Simulation summary

## monoclinic ordered InP₀.₆As₀.₄ in No. 8, pressure: 2 GPa
LDA results
calculated smallest direct gap: 0.197 eV
measured: InP0.6As0.4 (alloy, F-43m): band gap = 0.93 eV (film, 4 K, photoluminescence)

## trigonal yttrium oxyselenide in No. 164, uniaxial strain ∥ [11-20]: -3%, transverse dimensions constant
ωB97X results
calculated smallest direct gap: 7.828 eV